With r2SCAN+U, we obtain for SrPaMo2O8 (I-4) a volume of 13.2 Å³/atom. With DFT-r2SCAN, we obtain for MgRu5Ga6 (#71) a volume of 13.9 Å³/atom. With r2SCAN+rVV10, we obtain for CsAgPuSe3 (Cmcm) a volume of 29.9 Å³/atom. With DFT-r2SCAN, we obtain for NbW4Mo (#12) a volume of 16.1 Å³/atom. Experiment gives RbInSe2 (C2/c) a volume of 32.77 Å³/atom (diffraction). With r2SCAN+rVV10, we obtain for rubidium indium diselenide (#15) a volume of 33.1 Å³/atom. Calculations on Ca3CrTa3N8 (#166) with DFT-r2SCAN yield a volume of 12.4 Å³/atom. With DFT-r2SCAN, we obtain for WFe4Ni (#216) a volume of 11.9 Å³/atom. Calculations on Tl4Tb3ErS8 (#166) with r2SCAN+rVV10 yield a volume of 25.7 Å³/atom.